Relaxed structures from a DFT study of interstitial F in LiNbO3 (R3c)

They can include metastable forms and reference structures, such as a clean host or a free molecule. Learned potentials proposed many of the starting structures, and made any amorphous part.

A periodic cell (FLi16Nb16O48, charge +3), relaxed in DD-RSH-CAM with forces of up to 0.13 eV/Å left:
81
Lattice="-5.1376 -8.8986 0 -10.2753 0 0 -5.1376 -2.9662 -9.2559" pbc="T T T"
Nb -10.313 -6.032 -8.572
Nb -17.964 -10.364 -8.488
Nb -12.876 -10.403 -8.49
Nb -15.404 -5.913 -8.522
O -14.365 -7.219 -7.673
O -14.805 -4.401 -7.667
O -14.471 -10.603 -7.561
O -9.309 -10.611 -7.622
O -17.318 -8.876 -7.598
O -12.226 -8.867 -7.601
O -9.244 -7.256 -7.635
O -11.854 -6.177 -7.624
O -6.729 -6.188 -7.626
O -9.575 -4.469 -7.607
O -6.697 -2.774 -7.647
O -11.781 -2.747 -7.595
Li -15.384 -8.835 -7.198
Li -12.87 -4.413 -7.033
Li -10.264 -8.967 -6.912
Li -7.58 -4.494 -6.931
Nb -7.803 -7.406 -6.261
Nb -10.201 -3.236 -6.337
Nb -12.851 -7.554 -6.241
Nb -5.15 -2.957 -6.227
O -11.31 -4.383 -5.432
O -13.81 -3.271 -5.373
O -10.861 -10.349 -5.314
O -13.914 -8.771 -5.335
O -8.733 -8.704 -5.336
O -16.36 -7.688 -5.284
O -11.275 -7.669 -5.292
O -13.554 -5.973 -5.325
O -8.289 -5.924 -5.317
O -6.187 -4.244 -5.349
O -8.685 -3.204 -5.282
O -11.041 -1.723 -4.877
Li -5.274 -5.856 -4.709
Li -2.835 -1.548 -4.707
Li -10.245 -5.963 -4.563
Li -7.687 -1.498 -4.635
Nb -12.938 -4.688 -4.074
Nb -10.267 -8.886 -3.877
Nb -15.51 -8.665 -3.933
Nb -7.674 -4.412 -3.868
O -10.958 -2.523 -3.728
O -12.222 -2.813 -3.273
O -11.863 -9.14 -2.963
O -9.658 -7.373 -3.01
O -14.748 -7.319 -2.98
O -11.818 -5.713 -3.039
O -6.628 -5.702 -3.017
O -9.271 -4.72 -2.981
O -4.13 -4.623 -2.997
O -7.1 -2.89 -2.981
O -4.068 -1.271 -3.024
F -9.14 -1.137 -2.993
O -6.689 -9.021 -2.904
Li -5.047 -2.962 -2.4
Li -7.711 -7.303 -2.281
Li -12.785 -7.425 -2.227
Li -10.033 -3.06 -2.087
Nb -10.26 -5.935 -1.579
Nb -5.118 -5.939 -1.549
Nb -7.577 -1.444 -1.504
Nb -2.586 -1.416 -1.536
O -13.415 -8.851 -0.675
O -11.293 -7.202 -0.694
O -6.137 -7.179 -0.673
O -8.658 -6.188 -0.664
O -13.786 -6.142 -0.659
O -10.844 -4.391 -0.725
O -5.745 -4.365 -0.688
O -3.535 -2.776 -0.741
O -8.676 -2.731 -0.723
O -11.213 -1.739 -0.741
O -8.345 -8.847 -0.628
O -6.004 -1.655 -0.6
Li -12.78 -4.425 -0.097
Li -15.38 -8.898 -0.005
Li -10.292 -8.819 -0.011
Li -7.765 -4.45 -0.046

A periodic cell (FLi16Nb16O48, charge +2, net moment 1 μB), relaxed in DD-RSH-CAM with forces of up to 0.34 eV/Å left:
81
Lattice="-5.1376 -8.8986 0 -10.2753 0 0 -5.1376 -2.9662 -9.2559" pbc="T T T"
Li -12.875 -7.428 -9.219
Nb -17.88 -10.593 -8.897
Nb -12.851 -10.38 -8.525
Nb -15.461 -5.973 -8.512
Nb -10.3 -5.939 -8.505
O -16.618 -9.058 -8.01
F -9.419 -10.682 -7.712
O -14.406 -7.217 -7.65
O -11.885 -2.772 -7.705
O -14.458 -10.662 -7.64
O -12.266 -8.869 -7.641
O -9.286 -7.199 -7.596
O -6.813 -6.283 -7.619
O -11.929 -6.164 -7.637
O -14.891 -4.438 -7.641
O -9.696 -4.409 -7.644
O -6.706 -2.792 -7.644
O -17.734 -9.069 -7.388
Li -7.776 -4.398 -7.037
Li -10.318 -8.895 -6.912
Li -12.886 -4.442 -6.935
Li -15.122 -8.913 -6.793
Nb -12.855 -7.371 -6.21
Nb -10.287 -2.956 -6.194
Nb -5.235 -3.042 -6.177
Nb -7.806 -7.284 -6.083
O -10.898 -10.361 -5.375
O -16.042 -10.31 -5.363
O -13.849 -3.207 -5.358
O -13.895 -8.67 -5.33
O -8.782 -8.671 -5.311
O -16.455 -7.613 -5.291
O -11.27 -7.643 -5.304
O -13.498 -5.88 -5.33
O -6.213 -4.304 -5.282
O -11.338 -4.226 -5.348
O -8.694 -3.174 -5.289
O -8.462 -5.81 -5.244
Li -7.741 -10.365 -4.668
Li -12.872 -10.318 -4.682
Li -15.412 -5.966 -4.576
Li -10.415 -5.917 -4.63
Nb -15.448 -8.904 -3.881
Nb -10.297 -8.911 -3.892
Nb -7.748 -4.465 -3.858
Nb -12.891 -4.423 -3.914
O -11.949 -9.173 -3.06
O -11.855 -5.729 -3.074
O -6.792 -9.138 -3.006
O -14.826 -7.375 -3.011
O -9.69 -7.384 -3.036
O -6.754 -5.723 -2.97
O -9.377 -4.664 -2.954
O -4.217 -4.701 -2.999
O -12.274 -2.922 -3.023
O -7.101 -2.932 -2.988
O -9.314 -1.302 -3.018
O -4.166 -1.306 -3.01
Li -12.819 -7.428 -2.682
Li -7.728 -7.451 -2.287
Li -5.11 -2.992 -2.289
Li -10.355 -2.937 -2.307
Nb -10.275 -5.911 -1.653
Nb -5.144 -5.938 -1.551
Nb -7.717 -1.604 -1.647
Nb -2.607 -1.483 -1.602
O -11.355 -7.391 -0.922
O -13.575 -8.912 -0.703
O -8.318 -8.865 -0.707
O -6.165 -7.23 -0.695
O -8.731 -6.199 -0.691
O -10.959 -4.474 -0.708
O -5.766 -4.427 -0.683
O -8.769 -2.794 -0.712
O -3.653 -2.761 -0.711
O -11.285 -1.785 -0.687
O -6.156 -1.714 -0.684
O -13.806 -6.14 -0.606
Li -2.653 -4.333 -0.144
Li -5.045 -0.083 -0.023
Li -0.13 -0.097 -0.018

A periodic cell (FLi16Nb16O48, charge +1), relaxed in DD-RSH-CAM with forces of up to 0.18 eV/Å left:
81
Lattice="-5.1376 -8.8986 0 -10.2753 0 0 -5.1376 -2.9662 -9.2559" pbc="T T T"
Li -15.393 -11.816 -9.239
Li -12.854 -7.441 -9.231
Nb -17.956 -10.407 -8.492
Nb -12.811 -10.403 -8.51
Nb -10.27 -5.967 -8.497
Nb -15.406 -5.939 -8.503
O -11.795 -2.831 -7.704
O -14.445 -10.654 -7.613
O -9.298 -10.633 -7.611
O -17.343 -8.867 -7.635
O -12.237 -8.89 -7.611
O -9.258 -7.262 -7.601
O -14.398 -7.246 -7.627
O -11.872 -6.201 -7.61
O -6.745 -6.178 -7.618
O -9.646 -4.463 -7.56
O -14.783 -4.431 -7.624
O -6.666 -2.788 -7.633
Li -15.388 -8.927 -7.135
Li -10.294 -8.959 -6.904
Li -12.823 -4.457 -6.933
Li -7.657 -4.449 -6.892
Nb -12.865 -7.442 -6.183
Nb -7.779 -7.423 -6.231
Nb -10.227 -3.053 -6.227
Nb -5.121 -2.987 -6.196
O -16.425 -10.299 -5.643
O -11.297 -4.275 -5.35
O -8.539 -3.306 -5.394
O -10.863 -10.358 -5.314
O -13.897 -8.754 -5.307
O -8.719 -8.706 -5.307
O -11.253 -7.687 -5.29
O -16.355 -7.57 -5.253
O -13.465 -5.935 -5.307
O -8.318 -5.946 -5.3
O -6.116 -4.271 -5.303
O -13.788 -3.234 -5.298
Li -7.658 -1.53 -4.712
Li -10.28 -5.96 -4.589
Li -5.128 -5.827 -4.604
O -10.421 -1.812 -4.6
Li -2.729 -1.518 -4.583
Nb -15.517 -8.712 -3.995
Nb -10.29 -8.906 -3.86
Nb -12.835 -4.465 -3.876
Nb -7.701 -4.436 -3.881
O -11.904 -9.163 -2.975
O -6.748 -9.137 -3.013
O -14.775 -7.427 -2.956
O -9.662 -7.392 -2.998
O -11.818 -5.752 -3.011
O -6.683 -5.729 -2.995
O -9.324 -4.676 -3.016
O -4.191 -4.729 -3.003
O -12.279 -2.967 -2.964
O -7.129 -2.903 -2.983
O -4.126 -1.301 -2.997
F -9.254 -1.224 -2.759
Li -12.827 -7.438 -2.268
Li -7.708 -7.402 -2.289
Li -10.296 -2.967 -2.29
Li -5.098 -2.999 -2.343
Nb -10.258 -5.93 -1.571
Nb -2.567 -1.497 -1.55
Nb -5.132 -5.926 -1.546
Nb -7.613 -1.495 -1.481
O -13.415 -8.869 -0.665
O -8.317 -8.879 -0.679
O -11.277 -7.208 -0.692
O -6.151 -7.23 -0.69
O -13.798 -6.175 -0.673
O -8.652 -6.177 -0.675
O -10.863 -4.406 -0.695
O -5.741 -4.408 -0.663
O -8.667 -2.774 -0.653
O -3.564 -2.787 -0.655
O -11.212 -1.726 -0.688
O -6.009 -1.706 -0.622
Li -12.8 -4.472 -0.025
Li -10.245 -0.007 -0.016

A periodic cell (FLi16Nb16O48, net moment 1 μB), relaxed in DD-RSH-CAM with forces of up to 0.15 eV/Å left:
81
Lattice="-5.1376 -8.8986 0 -10.2753 0 0 -5.1376 -2.9662 -9.2559" pbc="T T T"
Li -15.399 -11.824 -9.248
Li -5.168 -2.949 -9.164
Nb -12.84 -10.357 -8.558
Nb -17.98 -10.384 -8.5
Nb -15.407 -5.934 -8.527
Nb -10.26 -5.936 -8.53
O -14.453 -10.618 -7.661
O -12.238 -8.847 -7.67
O -9.286 -7.235 -7.651
O -11.891 -6.164 -7.664
O -6.802 -6.232 -7.727
O -14.819 -4.406 -7.651
O -11.809 -2.774 -7.651
O -6.682 -2.75 -7.7
O -9.302 -10.664 -7.619
O -17.354 -8.869 -7.623
O -14.424 -7.227 -7.638
O -9.633 -4.423 -7.647
Li -7.637 -4.473 -7.125
Li -10.285 -8.982 -6.939
Li -15.391 -8.902 -6.928
Li -12.856 -4.436 -6.943
Nb -12.828 -7.412 -6.234
Nb -7.699 -7.45 -6.247
Nb -10.235 -2.964 -6.211
Nb -5.206 -3.025 -6.165
O -6.264 -4.498 -5.67
O -10.912 -10.281 -5.488
O -8.721 -8.732 -5.355
O -13.442 -5.894 -5.357
O -11.268 -4.247 -5.355
O -16.002 -10.353 -5.34
O -13.862 -8.692 -5.343
O -16.376 -7.646 -5.34
O -11.241 -7.642 -5.314
O -8.355 -5.947 -5.32
O -13.847 -3.242 -5.319
O -8.618 -3.155 -5.296
Li -12.843 -10.277 -4.718
Li -15.373 -6 -4.693
Li -10.262 -5.951 -4.604
Li -12.837 -1.5 -4.63
Nb -7.628 -4.552 -4.047
Nb -10.261 -8.96 -3.943
Nb -15.406 -8.898 -3.891
Nb -12.81 -4.459 -3.918
F -6.017 -3.189 -3.821
O -11.914 -9.318 -3.059
O -11.804 -5.766 -3.053
O -6.631 -5.76 -3.104
O -9.3 -4.832 -3.129
O -4.096 -1.312 -3.063
O -6.772 -9.121 -3.031
O -9.699 -7.481 -3.016
O -14.77 -7.389 -3.018
O -4.098 -4.754 -2.984
O -12.208 -2.939 -3.039
O -9.306 -1.26 -2.976
O -7.616 -3.2 -2.57
Li -10.231 -3.034 -2.396
Li -12.816 -7.367 -2.31
Li -7.71 -7.432 -2.315
Li -4.97 -3.007 -2.292
Nb -10.254 -5.932 -1.632
Nb -5.099 -5.935 -1.58
Nb -2.551 -1.464 -1.599
Nb -7.729 -1.392 -1.518
O -10.842 -4.404 -0.768
O -8.327 -8.856 -0.728
O -13.503 -8.787 -0.685
O -11.289 -7.214 -0.734
O -6.144 -7.216 -0.73
O -8.63 -6.165 -0.743
O -13.783 -6.144 -0.667
O -5.729 -4.408 -0.735
O -3.598 -2.761 -0.739
O -11.258 -1.7 -0.674
O -6.11 -1.683 -0.687
O -8.754 -2.693 -0.619
Li -7.686 -4.421 -0.071
Li -12.801 -4.413 -0.03

A periodic cell (FLi16Nb16O48, charge -1), relaxed in DD-RSH-CAM with forces of up to 0.15 eV/Å left:
81
Lattice="-5.1376 -8.8986 0 -10.2753 0 0 -5.1376 -2.9662 -9.2559" pbc="T T T"
Li -15.425 -11.845 -9.252
Li -17.95 -7.42 -9.246
Li -5.153 -2.965 -9.12
Nb -18.018 -10.412 -8.508
Nb -12.835 -10.381 -8.537
Nb -15.412 -5.934 -8.51
Nb -10.277 -5.942 -8.54
O -14.47 -10.615 -7.667
O -17.374 -8.9 -7.654
O -12.246 -8.844 -7.676
O -9.289 -7.254 -7.678
O -11.899 -6.167 -7.667
O -6.806 -6.242 -7.718
O -9.64 -4.432 -7.672
O -11.81 -2.803 -7.675
O -6.681 -2.741 -7.661
O -9.312 -10.689 -7.603
O -14.428 -7.24 -7.634
O -14.858 -4.439 -7.593
Li -7.649 -4.472 -7.065
Li -10.288 -9.002 -6.918
Li -15.444 -8.899 -6.926
Li -12.882 -4.408 -6.921
Nb -12.842 -7.426 -6.223
Nb -7.742 -7.421 -6.239
Nb -10.268 -2.96 -6.237
Nb -5.205 -3.027 -6.035
O -6.372 -4.458 -5.645
O -10.941 -10.245 -5.492
O -16.042 -10.353 -5.351
O -8.734 -8.751 -5.367
O -11.245 -4.276 -5.364
O -13.723 -3.261 -5.409
O -13.862 -8.71 -5.33
O -16.387 -7.646 -5.345
O -11.241 -7.631 -5.327
O -8.399 -5.974 -5.343
O -13.46 -5.914 -5.347
O -8.66 -3.151 -5.336
Li -15.463 -6.018 -4.661
Li -12.844 -1.498 -4.657
Li -12.878 -10.303 -4.616
Li -10.235 -5.92 -4.578
Nb -7.67 -4.418 -3.959
F -5.451 -3.188 -4.019
Nb -15.44 -8.894 -3.906
Nb -10.267 -8.923 -3.935
Nb -12.797 -4.464 -3.927
O -11.762 -5.767 -3.072
O -6.617 -5.68 -3.078
O -9.299 -4.797 -3.114
O -11.903 -9.211 -3.049
O -6.788 -9.109 -3.02
O -14.814 -7.392 -3.022
O -9.664 -7.436 -3.032
O -12.217 -2.933 -3.043
O -9.344 -1.248 -2.972
O -4.084 -1.247 -3.031
O -4.015 -4.824 -2.938
O -7.47 -2.945 -2.899
Li -12.814 -7.429 -2.301
Li -7.717 -7.403 -2.316
Li -10.217 -3.022 -2.343
Li -4.998 -2.952 -2.3
Nb -10.274 -5.949 -1.613
Nb -5.119 -5.942 -1.587
Nb -7.729 -1.482 -1.564
Nb -2.551 -1.468 -1.594
O -10.864 -4.419 -0.758
O -8.323 -8.871 -0.7
O -13.484 -8.842 -0.705
O -11.284 -7.233 -0.745
O -6.158 -7.225 -0.723
O -13.803 -6.187 -0.663
O -8.637 -6.175 -0.743
O -5.743 -4.409 -0.742
O -3.591 -2.77 -0.748
O -11.241 -1.708 -0.675
O -6.101 -1.723 -0.716
O -8.746 -2.743 -0.623
Li -7.709 -4.46 -0.013

A periodic cell (FLi16Nb16O48, charge -2, net moment 1 μB), relaxed in DD-RSH-CAM with forces of up to 0.12 eV/Å left:
81
Lattice="-5.1376 -8.8986 0 -10.2753 0 0 -5.1376 -2.9662 -9.2559" pbc="T T T"
Li -5.14 -2.942 -9.13
Nb -12.811 -10.427 -8.593
Nb -10.257 -5.98 -8.6
Nb -18.016 -10.408 -8.504
Nb -15.414 -5.931 -8.508
O -14.48 -10.616 -7.656
O -9.29 -7.266 -7.673
O -11.911 -6.166 -7.652
O -6.816 -6.242 -7.725
O -11.829 -2.803 -7.663
O -9.318 -10.679 -7.608
O -17.368 -8.903 -7.641
O -12.3 -8.859 -7.622
O -14.454 -7.235 -7.618
O -14.858 -4.436 -7.589
O -9.677 -4.44 -7.627
O -6.672 -2.757 -7.65
Li -7.667 -4.492 -7.076
Li -10.312 -9.018 -6.938
Li -15.416 -8.921 -6.932
Li -12.868 -4.425 -6.928
Nb -12.792 -7.416 -6.287
Nb -10.22 -2.965 -6.291
Nb -7.748 -7.423 -6.236
Nb -5.221 -3.035 -6.04
O -6.367 -4.486 -5.65
O -10.946 -10.244 -5.489
O -8.731 -8.755 -5.358
O -13.752 -3.241 -5.404
O -16.03 -10.339 -5.345
O -13.879 -8.648 -5.277
O -16.403 -7.63 -5.34
O -11.229 -7.627 -5.325
O -8.407 -5.971 -5.343
O -13.457 -5.885 -5.33
O -11.25 -4.216 -5.307
O -8.634 -3.145 -5.333
Li -12.869 -10.264 -4.653
Li -15.442 -6.028 -4.688
Li -12.818 -1.518 -4.669
Li -10.232 -5.904 -4.585
Nb -15.41 -8.929 -3.965
Nb -12.79 -4.511 -3.981
Nb -7.665 -4.414 -3.958
F -5.511 -3.198 -4.021
Nb -10.269 -8.924 -3.933
O -11.91 -9.213 -3.051
O -11.774 -5.781 -3.062
O -6.634 -5.681 -3.072
O -9.308 -4.802 -3.121
O -6.796 -9.112 -3.014
O -14.861 -7.4 -2.973
O -9.665 -7.439 -3.024
O -12.259 -2.933 -3.005
O -9.343 -1.256 -2.965
O -4.109 -1.254 -3.026
O -4.033 -4.788 -2.91
O -7.488 -2.963 -2.861
Li -10.243 -3.039 -2.383
Li -12.828 -7.441 -2.304
Li -7.691 -7.421 -2.322
Li -4.951 -2.995 -2.314
Nb -2.5 -1.473 -1.659
Nb -10.272 -5.95 -1.612
Nb -5.067 -5.941 -1.644
Nb -7.737 -1.485 -1.556
O -10.869 -4.416 -0.76
O -8.312 -8.856 -0.697
O -13.495 -8.839 -0.701
O -11.274 -7.239 -0.735
O -6.165 -7.164 -0.653
O -13.778 -6.188 -0.664
O -8.646 -6.154 -0.74
O -5.742 -4.388 -0.724
O -3.606 -2.718 -0.7
O -11.227 -1.708 -0.676
O -6.115 -1.696 -0.703
O -8.741 -2.743 -0.596
Li -10.257 -8.894 -0.011
Li -7.672 -4.477 -0.028
Li -12.807 -4.436 -0.013

A periodic cell (FLi16Nb16O48, net moment 1 μB), relaxed in DD-RSH-CAM with forces of up to 0.13 eV/Å left:
81
Lattice="-5.1376 -8.8986 0 -10.2753 0 0 -5.1376 -2.9662 -9.2559" pbc="T T T"
Li -12.86 -7.417 -9.245
Li -7.717 -7.418 -9.236
Li -10.259 -2.99 -9.224
Li -5.145 -2.979 -9.229
Nb -10.284 -5.947 -8.553
Nb -17.964 -10.398 -8.522
Nb -12.828 -10.385 -8.536
Nb -15.411 -5.914 -8.508
O -14.448 -10.631 -7.651
O -17.383 -8.876 -7.656
O -12.248 -8.846 -7.671
O -9.269 -7.225 -7.664
O -11.898 -6.177 -7.668
O -6.795 -6.151 -7.655
O -14.794 -4.378 -7.69
O -9.655 -4.419 -7.676
O -6.684 -2.762 -7.651
O -9.309 -10.668 -7.611
O -14.428 -7.214 -7.623
O -11.805 -2.779 -7.628
Li -7.76 -4.414 -7.085
Li -15.419 -8.893 -6.909
Li -10.283 -8.923 -6.916
Li -12.843 -4.441 -6.924
Nb -12.839 -7.419 -6.218
Nb -7.727 -7.393 -6.211
Nb -10.246 -2.987 -6.226
Nb -5.075 -2.931 -6.195
O -6.059 -4.658 -5.749
O -10.856 -10.205 -5.512
O -16.373 -7.666 -5.351
O -13.429 -5.884 -5.351
O -13.712 -3.213 -5.409
O -8.566 -3.231 -5.37
O -15.985 -10.375 -5.332
O -13.854 -8.701 -5.328
O -8.708 -8.704 -5.339
O -11.234 -7.617 -5.322
O -8.379 -5.932 -5.296
O -11.219 -4.278 -5.331
Li -12.841 -10.332 -4.625
Li -15.372 -6.056 -4.604
Li -10.287 -5.974 -4.6
Li -12.812 -1.485 -4.616
F -5.695 -3.333 -4.278
Nb -15.439 -8.902 -3.897
Nb -10.276 -8.915 -3.93
Nb -12.805 -4.481 -3.904
Nb -7.79 -4.45 -3.875
O -11.905 -9.219 -3.06
O -6.674 -5.691 -3.062
O -4.127 -1.305 -3.056
O -6.796 -9.135 -3.041
O -14.825 -7.37 -3.04
O -9.688 -7.417 -3.014
O -11.808 -5.772 -3.026
O -4.094 -4.763 -2.984
O -9.366 -4.745 -3.029
O -12.229 -2.939 -3.041
O -9.336 -1.245 -2.961
O -7.434 -2.959 -2.848
Li -5.138 -2.997 -2.442
Li -12.864 -7.456 -2.321
Li -7.727 -7.431 -2.298
Li -10.303 -2.938 -2.243
Nb -10.3 -5.961 -1.563
Nb -5.131 -5.941 -1.59
Nb -2.592 -1.488 -1.601
Nb -7.735 -1.483 -1.548
O -8.325 -8.873 -0.711
O -13.481 -8.829 -0.703
O -11.3 -7.261 -0.692
O -6.165 -7.231 -0.727
O -13.815 -6.18 -0.673
O -8.665 -6.174 -0.717
O -10.896 -4.44 -0.699
O -5.755 -4.415 -0.73
O -3.603 -2.782 -0.734
O -11.258 -1.738 -0.714
O -6.11 -1.714 -0.695
O -8.771 -2.749 -0.635

A periodic cell (FLi16Nb16O48, charge -3), relaxed in DD-RSH-CAM with forces of up to 0.16 eV/Å left:
81
Lattice="-5.1376 -8.8986 0 -10.2753 0 0 -5.1376 -2.9662 -9.2559" pbc="T T T"
Li -15.34 -3.083 -9.24
Li -10.285 -2.982 -9.209
Nb -17.916 -10.44 -8.627
Nb -12.809 -10.405 -8.523
Nb -15.46 -6.043 -8.484
Nb -10.241 -5.981 -8.535
O -7.065 -6.214 -7.991
O -14.245 -7.358 -7.841
O -14.442 -10.655 -7.611
O -9.302 -10.639 -7.606
O -12.18 -8.96 -7.575
O -9.338 -7.284 -7.596
O -11.893 -6.187 -7.645
O -14.872 -4.453 -7.62
O -9.643 -4.48 -7.626
O -11.795 -2.815 -7.645
O -6.706 -2.827 -7.629
O -17.347 -8.91 -7.517
Li -15.301 -8.994 -7.08
Li -12.835 -4.48 -6.958
Li -7.714 -4.501 -7.032
Li -10.2 -8.933 -6.879
Nb -7.566 -7.4 -6.375
F -15.849 -6.453 -6.368
Nb -12.877 -7.406 -6.263
Nb -5.049 -2.948 -6.307
Nb -10.279 -3.007 -6.194
O -14.007 -8.667 -5.375
O -13.436 -5.901 -5.367
O -16.048 -10.451 -5.278
O -10.91 -10.337 -5.326
O -8.848 -8.612 -5.318
O -11.331 -7.658 -5.304
O -8.235 -5.862 -5.347
O -11.252 -4.333 -5.322
O -13.744 -3.226 -5.338
O -8.662 -3.188 -5.3
O -6.142 -4.114 -5.209
O -6.454 -7.945 -4.936
Li -7.722 -10.32 -4.676
Li -5.116 -5.828 -4.682
Li -10.219 -6.005 -4.634
Li -7.646 -1.534 -4.575
Nb -10.255 -8.983 -4.011
Nb -7.638 -4.5 -3.998
Nb -15.401 -8.942 -3.879
Nb -12.816 -4.479 -3.876
Li -7.66 -7.526 -3.353
O -6.645 -5.801 -3.052
O -11.927 -9.189 -3.011
O -14.778 -7.457 -2.973
O -9.696 -7.415 -3.01
O -11.85 -5.792 -3.01
O -9.306 -4.728 -2.983
O -4.18 -4.738 -3.025
O -12.218 -3.019 -2.956
O -9.284 -1.367 -3.006
O -4.099 -1.32 -3.036
O -6.738 -9.259 -2.878
O -7.133 -2.979 -2.901
Li -12.766 -7.489 -2.318
Li -5.11 -2.995 -2.315
Li -10.229 -3.036 -2.181
Nb -10.135 -5.973 -1.668
Nb -5.168 -5.992 -1.569
Nb -7.673 -1.526 -1.631
Nb -2.579 -1.472 -1.551
O -3.682 -2.84 -0.775
O -13.439 -8.85 -0.689
O -13.799 -6.148 -0.686
O -10.845 -4.452 -0.698
O -5.801 -4.488 -0.698
O -11.266 -1.764 -0.652
O -6.104 -1.744 -0.651
O -8.376 -8.961 -0.59
O -6.085 -7.295 -0.633
O -11.26 -7.176 -0.637
O -8.604 -6.211 -0.65
O -8.809 -2.703 -0.631
Li -12.779 -4.413 -0.199
Li -7.789 -4.388 -0.044

A periodic cell (FLi16Nb16O48, charge -3), relaxed in DD-RSH-CAM with forces of up to 0.21 eV/Å left:
81
Lattice="-5.1376 -8.8986 0 -10.2753 0 0 -5.1376 -2.9662 -9.2559" pbc="T T T"
Li -15.326 -3.081 -9.251
Li -10.275 -3.006 -9.211
Nb -17.917 -10.402 -8.581
Nb -12.803 -10.421 -8.519
Nb -10.239 -5.994 -8.533
Nb -15.475 -6.012 -8.424
O -7.054 -6.191 -8.02
O -14.289 -7.356 -7.83
O -9.272 -10.59 -7.679
O -11.902 -6.207 -7.66
O -14.801 -4.448 -7.697
O -11.807 -2.82 -7.663
O -14.444 -10.667 -7.623
O -12.195 -8.958 -7.579
O -17.252 -8.938 -7.641
O -9.332 -7.293 -7.601
O -9.652 -4.484 -7.629
O -6.693 -2.835 -7.623
Li -15.295 -9 -7.061
Li -7.73 -4.482 -6.997
Li -10.198 -8.929 -6.86
Li -12.814 -4.485 -6.943
Nb -7.568 -7.375 -6.361
F -15.84 -6.325 -6.356
Nb -12.867 -7.409 -6.253
Nb -5.05 -2.94 -6.281
Nb -10.273 -3.001 -6.192
O -14.012 -8.664 -5.38
O -13.433 -5.892 -5.371
O -16.066 -10.438 -5.299
O -10.956 -10.305 -5.285
O -8.847 -8.699 -5.298
O -11.327 -7.639 -5.307
O -8.293 -5.813 -5.302
O -11.26 -4.327 -5.332
O -13.74 -3.218 -5.333
O -8.676 -3.161 -5.292
O -6.18 -4.125 -5.156
O -6.444 -7.915 -4.938
Li -7.719 -10.331 -4.657
Li -5.1 -5.777 -4.67
Li -10.218 -5.992 -4.623
Li -7.649 -1.542 -4.535
Nb -10.256 -9.005 -3.998
Nb -7.638 -4.512 -3.979
Nb -15.404 -8.943 -3.884
Nb -12.815 -4.483 -3.882
Li -7.668 -7.536 -3.373
O -9.673 -7.399 -3.05
O -11.937 -9.176 -3.007
O -14.784 -7.459 -2.97
O -11.849 -5.792 -3.018
O -6.667 -5.804 -3.013
O -9.321 -4.726 -2.977
O -4.184 -4.745 -3.034
O -12.223 -3.02 -2.957
O -9.297 -1.366 -3.005
O -4.119 -1.331 -3.002
O -6.752 -9.271 -2.896
O -7.135 -2.959 -2.92
Li -12.769 -7.496 -2.32
Li -5.117 -3.005 -2.295
Li -10.229 -3.044 -2.179
Nb -10.158 -5.982 -1.645
Nb -5.16 -6 -1.57
Nb -7.689 -1.535 -1.603
Nb -2.57 -1.483 -1.55
O -3.677 -2.846 -0.774
O -13.44 -8.868 -0.71
O -11.262 -7.254 -0.728
O -13.783 -6.152 -0.71
O -10.832 -4.477 -0.726
O -5.79 -4.492 -0.697
O -8.782 -2.739 -0.664
O -11.25 -1.775 -0.66
O -6.106 -1.754 -0.652
O -8.362 -8.97 -0.583
O -6.083 -7.296 -0.625
O -8.625 -6.218 -0.643
Li -12.77 -4.417 -0.218
Li -7.788 -4.407 -0.019

A periodic cell (FLi16Nb16O48, charge -3), relaxed in HSE06:
81
Lattice="-5.1376 -8.8986 0 -10.2753 0 0 -5.1376 -2.9662 -9.2559" pbc="T T T"
Li -15.328 -3.081 -9.241
Li -10.281 -3.001 -9.207
Nb -17.919 -10.405 -8.585
Nb -12.804 -10.417 -8.525
Nb -10.236 -5.992 -8.536
Nb -15.475 -6.013 -8.428
O -7.072 -6.178 -8.019
O -14.295 -7.38 -7.834
O -9.291 -10.582 -7.664
O -11.915 -6.192 -7.666
O -14.785 -4.435 -7.689
O -11.818 -2.838 -7.662
O -14.455 -10.653 -7.626
O -12.173 -8.952 -7.584
O -17.251 -8.928 -7.618
O -9.337 -7.311 -7.6
O -9.634 -4.478 -7.629
O -6.699 -2.853 -7.624
Li -15.302 -8.997 -7.049
Li -7.73 -4.479 -6.983
Li -10.201 -8.926 -6.851
Li -12.817 -4.485 -6.937
Nb -7.57 -7.378 -6.366
F -15.84 -6.313 -6.356
Nb -12.865 -7.408 -6.259
Nb -5.053 -2.936 -6.29
Nb -10.276 -3.001 -6.195
O -14 -8.686 -5.381
O -13.448 -5.89 -5.369
O -16.084 -10.436 -5.298
O -10.972 -10.314 -5.3
O -8.833 -8.707 -5.308
O -11.309 -7.625 -5.311
O -8.307 -5.823 -5.318
O -11.256 -4.348 -5.334
O -13.735 -3.198 -5.338
O -8.664 -3.149 -5.298
O -6.161 -4.125 -5.169
O -6.434 -7.899 -4.943
Li -5.098 -5.776 -4.655
Li -7.722 -10.327 -4.649
Li -10.21 -5.997 -4.611
Li -7.645 -1.546 -4.528
Nb -10.255 -9.006 -4
Nb -7.64 -4.511 -3.982
Nb -15.399 -8.945 -3.886
Nb -12.812 -4.486 -3.882
Li -7.674 -7.537 -3.361
O -11.947 -9.158 -3.014
O -14.761 -7.456 -2.972
O -9.655 -7.401 -3.047
O -11.856 -5.812 -3.017
O -6.676 -5.822 -3.015
O -9.337 -4.705 -2.985
O -4.197 -4.731 -3.036
O -12.201 -3.017 -2.961
O -9.303 -1.389 -3.008
O -4.126 -1.356 -3.006
O -6.761 -9.256 -2.897
O -7.116 -2.957 -2.926
Li -12.765 -7.499 -2.3
Li -5.123 -3.006 -2.294
Li -10.228 -3.049 -2.171
Nb -10.154 -5.981 -1.65
Nb -5.161 -6.001 -1.573
Nb -7.687 -1.533 -1.604
Nb -2.571 -1.485 -1.552
O -3.671 -2.868 -0.782
O -13.467 -8.867 -0.71
O -11.256 -7.263 -0.72
O -8.601 -6.204 -0.651
O -13.772 -6.139 -0.708
O -10.853 -4.475 -0.721
O -5.809 -4.488 -0.701
O -8.775 -2.756 -0.66
O -11.236 -1.763 -0.661
O -6.088 -1.735 -0.655
O -8.382 -8.964 -0.591
O -6.074 -7.32 -0.63
Li -12.776 -4.423 -0.21
Li -7.783 -4.408 -0.017
